1. Zr2AlSiGe in Imm2: r²SCAN cell volume per atom 17.7 Å3/atom
2. AsF6O2Pt in No. 65: r2SCAN+D3(BJ) cell volume per atom 12.9 Å3/atom
3. AgCu2S4Sb in No. 121: LDA cell volume per atom 19.9 Å3/atom
4. LaLuScCd3 in I4/mmm: HSE cell volume per atom 25.7 Å3/atom
5. columbium in No. 229: GFN1-xTB (tight binding) cell volume per atom 19.1 Å3/atom; vs experiment: volume 18.56 Å³/atom (diffraction)
6. AsTi6 in No. 162: PET-OMAD-S (machine-learned potential) cell volume per atom 17.9 Å3/atom
7. F6LiV in No. 12, under uniaxial strain of -1.2% in the [001] direction: PET-OMAD-S (machine-learned potential) cell volume per atom 13.2 Å3/atom
8. WC-type niobium(III) nitride, pressurized to 2.5 GPa: GGA-PBEsol cell volume per atom 10.6 Å3/atom; vs experiment: NbN (P-6m2) at ambient pressure: volume 10.44 Å³/atom (diffraction)
9. Zr2Pt3Al in R-3m: r2SCAN+D3(BJ) cell volume per atom 16.8 Å3/atom
10. At2Cs2Na2O in No. 139: r²SCAN cell volume per atom 37.3 Å3/atom
11. caesium hexafluoroosmate(V) in No. 148, under uniaxial strain of +3% in the [1-100] direction: GGA-PBEsol (remark: doubtful: two programs disagree under PBEsol) cell volume per atom 18.7 Å3/atom
12. TiRh5 in Cmmm: vdW-DF3-opt2 cell volume per atom 13.9 Å3/atom